Simulation summary

crystal & symmetry & case & theory & remark & result & measured \\
\hline
Hf$_{3}$Zr$_{2}$V$_{3}$N$_{8}$ & R3m & O$_{N}$ defect (site 5 of 8), 12.5% O & GGA-PBEsol & - & length of lattice vector a 3.133 Å; length of lattice vector c 59.69 Å; ⟨d⟩ from the doped site to its 6 NNs 2.318 Å; volumetric strain based on volume per atom 1.300 % & - \\
Mg$_{3}$HfPd$_{4}$ & I4/mmm & - & r²SCAN & - & length of lattice vector a 4.546 Å; length of lattice vector c 12.68 Å & - \\
MoRuIrO$_{6}$ & P3m1 & - & r²SCAN & - & length of lattice vector a 3.481 Å; length of lattice vector c 8.306 Å & - \\
PbSnSe$_{2}$ & R3m & - & r2SCAN+rVV10 & - & length of lattice vector a 4.174 Å; length of lattice vector c 22.92 Å; density 6.968 g/cm3; average nearest-neighbor distance ⟨d$_{NN}$⟩ 2.885 Å; mean spacing of neighbouring layers 7.641 Å & - \\
Pb$_{2}$SeTe & R3m & Sb$_{Se}$ defect, 1 in 7 & r²SCAN & - & length of lattice vector a 4.379 Å; length of lattice vector c 24.11 Å; ⟨d⟩ from the doped site to its 6 NNs 3.212 Å; volumetric strain based on volume per atom -0.186 % & - \\
Ba$_{2}$Sn$_{2}$Sb$_{3}$ & P$\bar{1}$ & - & GGA-PBEsol & - & length of lattice vector a 5.140 Å; lattice constant b 8.607 Å; length of lattice vector c 11.62 Å & - \\
Sr2ZnTe2F2 & P-4m2 & In substituting for Zn, 1 in 4 & r²SCAN & - & length of lattice vector a 4.264 Å; length of lattice vector c 9.562 Å; ⟨d⟩ from the doped site to its 4 NNs 2.921 Å; volumetric strain based on volume per atom 3.452 % & - \\
tI32-BaGe$_{3}$ & - & - & r²SCAN & - & length of lattice vector a 7.791 Å; length of lattice vector c 12.92 Å; density 6.017 g/cm3; average nearest-neighbor distance ⟨d$_{NN}$⟩ 2.755 Å; mean separation ⟨d⟩ between germanium and its 5 closest neighbors 2.746 Å & a = 7.824, c = 12.784 Å (X-ray powder diffraction) \\
L21 MnCo$_{2}$Si & - & Ge$_{Co}$ defect, 1 in 16 & r²SCAN & - & length of lattice vector a 5.625 Å; ⟨d⟩ from the doped site to its 8 NNs 2.517 Å; volumetric strain based on volume per atom 2.228 % & - \\
Fe5Ga3 & Cmmm & - & GGA-PBEsol & - & length of lattice vector a 7.096 Å; lattice constant b 7.384 Å; length of lattice vector c 3.617 Å; density 8.558 g/cm3; average nearest-neighbor distance ⟨d$_{NN}$⟩ 2.504 Å; mean separation ⟨d⟩ between gallium and its 12 closest neighbors 2.568 Å & - \\
CsMg$_{2}$Cd$_{2}$As$_{3}$ & Pmmm & Ag$_{Cd}$ defect, 1 in 8 & r²SCAN & - & length of lattice vector a 4.468 Å; lattice constant b 4.486 Å; length of lattice vector c 10.88 Å; ⟨d⟩ from the doped site to its 4 NNs 2.753 Å; volumetric strain based on volume per atom -0.901 % & - \\
Sb$_{4}$STe$_{5}$ & - & Bi$_{Te}$ defect (site 3 of 3) in a sheet, 1 in 10 & GGA-PBEsol & - & length of lattice vector a 4.161 Å; lattice constant b 7.208 Å; thickness t measured between outermost atomic centres 7.375 Å; ⟨d⟩ from the doped site to its 6 NNs 3.069 Å; relative variation of the area per atom -0.189 % & - \\
C40 CrSi2 & P6222 & V substituting for Cr, 1 in 9 & r²SCAN & - & length of lattice vector a 4.389 Å; length of lattice vector c 6.304 Å; ⟨d⟩ from the doped site to its 10 NNs 2.512 Å; volumetric strain based on volume per atom 0.919 % & - \\
SnTe$_{2}$ & C2/m & Bi$_{Te}$ defect, 1 in 16 & rVV10 & - & length of lattice vector a 7.749 Å; lattice constant b 4.491 Å; length of lattice vector c 5.719 Å; ⟨d⟩ from the doped site to its 6 NNs 3.243 Å; volumetric strain based on volume per atom 1.074 % & - \\
La2Ag2SiSn & P3m1 & - & GGA-PBEsol & - & length of lattice vector a 4.636 Å; length of lattice vector c 7.757 Å & - \\
YRh$_{2}$NiSi$_{2}$ & Imma & - & r²SCAN & - & length of lattice vector a 7.129 Å; lattice constant b 9.069 Å; length of lattice vector c 5.561 Å & - \\
La$_{4}$Si$_{2}$Sb & I$\bar{4}$2d & - & r²SCAN & - & length of lattice vector a 9.493 Å; length of lattice vector c 9.438 Å & - \\
NiCu$_{3}$Al$_{4}$ & Cmmm & - & r²SCAN & doubtful: the k-mesh, or the interpolation on it, may be too coarse & length of lattice vector a 5.959 Å; lattice constant b 11.61 Å; length of lattice vector c 2.899 Å & - \\
In4S3Se3 & Cm & P substituting for Se (site 2 of 3), 1 in 9 & r²SCAN & - & length of lattice vector a 13.46 Å; lattice constant b 4.084 Å; length of lattice vector c 11.46 Å; ⟨d⟩ from the doped site to its 3 NNs 2.548 Å; volumetric strain based on volume per atom -0.255 % & - \\
U$_{3}$Al$_{2}$Si$_{3}$ & I4cm & - & GGA-PBEsol & - & length of lattice vector a 7.348 Å; length of lattice vector c 10.90 Å & - \\
Ca2TeCl2 & P-3m1 & - & r²SCAN & - & length of lattice vector a 4.491 Å; length of lattice vector c 8.083 Å & - \\
ZnTe & F-43m & Pd substituting for Zn, 1 in 16 & r²SCAN & - & length of lattice vector a 6.108 Å; ⟨d⟩ from the doped site to its 4 NNs 2.639 Å; volumetric strain based on volume per atom -0.299 % & - \\
Co2AuSn & Pmmm & Fe substituting for Co (site 1 of 2), under +1% of biaxial strain in the (100) plane ({110} on the underlying tetragonal axes), 1 in 16 & GGA-PBEsol & - & length of lattice vector a 3.556 Å; lattice constant b 3.965 Å; length of lattice vector c 4.033 Å; ⟨d⟩ from the doped site to its 12 NNs 2.734 Å; volumetric strain based on volume per atom 0.223 % & - \\
CaFeSbO$_{5}$ & C2/c & - & HSE06 & - & length of lattice vector a 6.810 Å; lattice constant b 9.177 Å; length of lattice vector c 7.379 Å & - \\